[DD-r2SCANH with spin-orbit coupling] demicheleite-(I) (BiSI): computed VBM–CBM gap = 1.74 eV [experimental value: band gap = 1.63 eV (band-edge photoluminescence peak at room temperature)]
[r2SCAN0] BaSiF6 [R-3m, No. 166]: formation energy = -3.96 eV per atom [experimental value: formation enthalpy = -2894 kJ/mol (298 K)]